First-principles data

* NaAg2BiS4 [I-42m]: LDA volume 24.5 Å³/atom
* hexagonal BN, at p = 3 GPa: LDA volume 8.1 Å³/atom; vs experimental value: BN (P63/mmc) at ambient pressure: volume = 9.04 Å³/atom (diffraction)
* Ag₃Al₄ [I4/mmm, #139]: PET-OMAD-S (machine-learned potential) volume 16.3 Å³/atom
* TiOS [F4̄3m, #216]: CHGNet 0.3.0 (machine-learned potential) volume 13.5 Å³/atom